Crystal  Symmetry  Case  Theory  Remark  Result  experimental value
LaY3Al8  P-4m2  -  DFT-PBE  -  density ρ 4.113 g/cm³; average nearest-neighbour interatomic distance 2.942 Å; cell parameter a 5.616 Å; c-axis lattice parameter 7.954 Å; mean Y–neighbor distance (16 nearest neighbors) 3.325 Å; mean La–neighbor distance (16 nearest neighbors) 3.349 Å  -
Hf2Te3S3  -  Zr on the Hf site (10-fold site) in a sheet, with 8.33% zirconium and +1% equibiaxial strain in the sheet plane  r2SCAN+D3(BJ)-ATM  -  vacuum work function 4.83 eV  -
CsCl-type RuSi  Pm-3m  (110) facet, 6.2 Å thin film  DFT-PBE  -  E_surf 1.68 J m-2  -
TaNbRu2  P4/mmm  (110) surface, 8.7 Å film  DFT-r2SCAN  -  DOS near E_F (about ±0.2 eV) 0.881 states/eV per atom  -
InAlN2  I-42d  (110) surface, 6.6 Å film  DFT-HSE06  -  calculated E_g (direct) 2.468 eV  Al0.5In0.5N (alloy, wurtzite, P63mc): optical gap 2.56 eV (film, sputtered on sapphire, degenerate n-type 10^20-10^21 cm-3, Burstein-Moss shifted)
Fe2CoPd intermetallic  P4/mmm  (110) facet, 5.8 Å thin film  DFT-PBE  -  vacuum work function 4.70 eV  -
Na2ZnSiO4  Pc  -  MACE-MPA-0 (machine-learned potential)  -  volume 13.1 Å³/atom  volume 12.51 Å³/atom (diffraction)
VRuN  I-4m2  (100) surface, 6.1 Å film  DFT-PBE  -  DOS near E_F (about ±0.2 eV) 0.900 states/eV per atom  -
face-centered cubic Rh  -  (110) facet, 8.0 Å thin film  DFT-PBEsol  -  E_surf 2.84 J m-2  -
MgSiN2  R3m  (11-20) facet, 6.2 Å thin film  HSE06@PBE  -  calculated E_g (direct) 2.989 eV  MgSiN2 (Pna21): smallest direct gap 6.35 eV (film, optical transmittance)
defect chalcopyrite CdGa2Te4  I-4  neutral Ga vacancy (site 2 of 2), 35-atom cell  DFT-PBE  -  net spin magnetic moment per cell 1 μB; max. atomic spin moment m_s 0.094 μB  -
K2WBr2Cl4  I4/mmm  -  DFT-PBEsol  doubtful  DOS near E_F (about ±0.4 eV) 0.767 states/eV per atom  -
LuNiP (lutetium nickel phosphide)  F-43m  (110) facet, 10.2 Å thin film  DFT-HSE06  doubtful: the run may have ended in a false, metastable or unconverged electronic or spin state  calculated electronic band gap 0.00 eV  -
SrPdPtAs2 (strontium palladium platinum arsenide)  P4/nmm  (110) facet, 6.6 Å thin film  DFT-PBEsol  -  DOS near E_F (about ±0.2 eV) 0.673 states/eV per atom  -
LaSH  P4/nmm  (100) facet, 16.3 Å thin film  DFT-PBE  -  EA 3.14 eV  -
ZrO2 (zirconium oxide)  Ccce  Nb on the Zr site, (110)-oriented, in-plane biaxial strain of +1.5%, 1 of 8 sites doped  DFT-PBE  -  cell parameter a 5.070 Å; b 5.200 Å; c-axis lattice parameter 5.359 Å; ⟨d⟩ from the doped site to its 4 NNs 2.020 Å; volumetric strain based on volume per atom -0.374 %  -
HfWO5  Pmc21  neutral W-on-Hf antisite, 28-atom cell  DFT-PBEsol  doubtful: the moment doesn't fit the electron count, so bands are partly filled on this k-mesh  net spin magnetic moment per cell 1.333 μB; max. atomic spin moment m_s 0.292 μB  -
YGaAlN3 (yttrium gallium aluminum nitride)  Cm  -  DFT-PBE  -  formation energy -1.07 eV per atom  -
Cd2SnO4 (cadmium tin oxide)  Pbam  (010) facet, 10.0 Å thin film  DFT-PBEsol  -  average nearest-neighbour interatomic distance 2.101 Å; slab thickness d between the centres of the outermost atoms 8.631 Å; smallest interatomic separation 2.041 Å  -
MgZn2O3  Immm  -  MACE-MPA-0 (machine-learned potential)  -  volume 10.0 Å³/atom  -
GaAl3O6  R3  neutral Ga vacancy, 40-atom cell  DFT-PBE  -  net spin magnetic moment per cell 3 μB; max. atomic spin moment m_s 0.285 μB  -
orthorhombic GeS  Pnma  sheet, 4 layers  rVV10  doubtful  m_e* 1.85 m_e  -
ZrTiS3Se  P3m1  Bi on the Se site, substituted fraction x = 1/4  r2SCAN+D3(BJ)  -  DOS near E_F (about ±0.4 eV) 0.395 states/eV per atom  -
TaW intermetallic  P2/m  (010) facet, 20.4 Å thin film  DFT-r2SCAN  -  E_surf 3.02 J m-2  -
Al2NP  P3m1  -  r2SCAN0  -  calculated largest spacing between adjacent energy levels near the Fermi level 1.162 eV; calculated HOMO-LUMO gap 1.162 eV  -
InGaAlAs3 (indium gallium aluminum arsenide)  P3m1  (11-20) facet, 4.2 Å thin film  DFT (LDA)  -  calculated electronic band gap 1.72 eV  -
TaTiAl8  P2/m  B substituting for Al (site 1 of 4), 1 in 32  DFT-PBE  -  cell parameter a 5.128 Å; b 2.932 Å; c-axis lattice parameter 11.25 Å; ⟨d⟩ from the doped site to its 12 NNs 2.938 Å; volumetric strain based on volume per atom -0.510 %  -
InSbSeTe2  R3m  I on the Te site (6-fold site), substituted fraction x = 1/14  PBE+D3(BJ)  -  calculated HOMO-LUMO gap 0.000 eV  -
TaNbC2 (tantalum niobium carbide)  P-3m1  (10-10) facet, 16.2 Å thin film  r2SCAN+SOC  doubtful: it includes the strain energy of another functional's geometry  E_surf 2.15 J m-2  -
WMoN2 (tungsten molybdenum nitride)  Pmm2  neutral Mo monovacancy, 32 atoms per supercell  DFT-PBE  -  mean radial shift ⟨Δr⟩ of the defect's first neighbours (negative if inward) 0.036 Å; largest displacement of a host atom 0.099 Å  -
TaNb3C4 (tantalum niobium carbide)  Pm-3m  neutral Ta monovacancy, 32-atom host supercell, chemical potentials taken from the elemental phases  DFT-r2SCAN  doubtful: it includes the strain energy of another functional's geometry  formation energy 4.45 eV  -
In2AlAs3 (indium aluminum arsenide)  P3m1  (11-20) facet, 8.5 Å thin film  DFT-r2SCAN  -  EA 3.92 eV  -